First-principles data

CaPtPb [Pnma] by r²SCAN => V/N 23.6 Å³ per atom
CsLaSn [Pnma] by r²SCAN => crystal density 5.08 g/cm^3, cohesive energy 3.11 eV per atom
KRu2Sb2 [I4/mmm] by r²SCAN+rVV10 => formation energy per atom -0.18 eV per atom
KGaF4 [I-42m] by r²SCAN+rVV10 => crystal density 3.03 g/cm^3, E_hull (compound itself excluded from the hull) 133 meV per atom, cohesive energy 4.15 eV per atom
matlockite-type SrBrF by r²SCAN+rVV10 => bulk modulus B0 48 GPa [observed: bulk modulus 52 GPa]
KBaTiOsO6 [P4/nmm] by r²SCAN+U => V/N 12.5 Å³ per atom
MnCo3 [Fm-3m] by r²SCAN => net magnetic moment μ 2.27 Bohr magnetons per atom [observed: Co0.75Mn0.25 (alloy, Fm-3m): saturation moment per atom 0.5 μB (magnetisation)]
W2O5Cl2 [C2/c] by r²SCAN+rVV10 => bulk modulus B0 45 GPa
MnGeO3 [R3c], double counting: following, kelvin: 600 by PBEsol+DMFT at 600 K, paramagnetic => DMFT band gap in the paramagnetic phase 2.7 eV, largest long-time local moment (z component, paramagnetic DMFT) 4.9 Bohr magnetons, largest DMFT instantaneous local moment m_inst along the spin quantisation axis 4.87 Bohr magnetons
LiRu2Si [Fm-3m] by linear response in PBEsol => electron-phonon interaction constant λ 0.70
EuPtCd2Ge [I4mm] by r²SCAN => V/N 22.3 Å³ per atom
Li2MnClF4 [C2/m] by r²SCAN => crystal density 2.91 g/cm^3, cohesive energy 4.17 eV per atom
LaCuSiSe4 [I-4] by r²SCAN+rVV10 => net magnetic moment μ 0.00 Bohr magnetons per atom
Si5H6Cl8 [Cm] by r²SCAN+D4 => V/N 23.4 Å³ per atom
AgAu2Sn2 [P-3m1], treated as non-magnetic by r²SCAN => bulk modulus B0 78 GPa
HoMgCu4 [F-43m] by r²SCAN (remark: 4f moments left out) => net magnetic moment μ 0.00 Bohr magnetons per atom
Ca2AsN3 [Cmc2_1] by r²SCAN+rVV10 => V/N 14.9 Å³ per atom
MgNi2O4 [I4_1/amd] by r²SCAN+U => formation energy per atom -1.56 eV per atom
LiAg2F4 [I-4] by HSE => formation energy per atom -1.62 eV per atom
SrPdTl2 [Cmcm] by GGA-PBE => crystal density 9.34 g/cm^3, E_hull (compound itself excluded from the hull) -24 meV per atom, cohesive energy 2.76 eV per atom, Fermi-level density of states 0.54 per eV per atom
K3Mn10Ge2As5 [P4mm] by r²SCAN => formation energy per atom -0.46 eV per atom
CaCu5As3 [Cmcm] by r²SCAN+rVV10 => net magnetic moment μ 0.00 Bohr magnetons per atom
Li2Cr3SnO8 [R-3m] by r²SCAN (remark: the magnetic order is undecided) => net magnetic moment μ 0.00 Bohr magnetons per atom
Ti2Cd7B2 [P-6m2] by r²SCAN => bulk modulus B0 62 GPa
Sr2NiO3 [Cmcm] by HSE => computed minimum direct energy gap 1.16 eV
Li10Cu2BN5 [R-3m], compare: mixture by RPBE => volume calculated with the RPBE functional 10.67 Å³ per atom, E_form (GGA-RPBE) -0.373 eV per atom
Cs2Tl3I7 [Amm2] by r²SCAN+rVV10 => V/N 45.6 Å³ per atom
CsAcSnO4 [I4mm] by r²SCANh => computed E_gap 3.97 eV
HfWO4 [P2_1/c] by r²SCAN => crystal density 9.80 g/cm^3, E_hull (compound itself excluded from the hull) 171 meV per atom, cohesive energy 7.06 eV per atom, Fermi-level density of states 0.05 per eV per atom
NaMoBr4 [I4_1md] by HSE => computed E_gap 2.54 eV
HgWO4 [I4_1/amd] by HSE => computed E_gap 4.25 eV
LiBe5H11 [C2221] by r²SCAN => computed E_gap 4.62 eV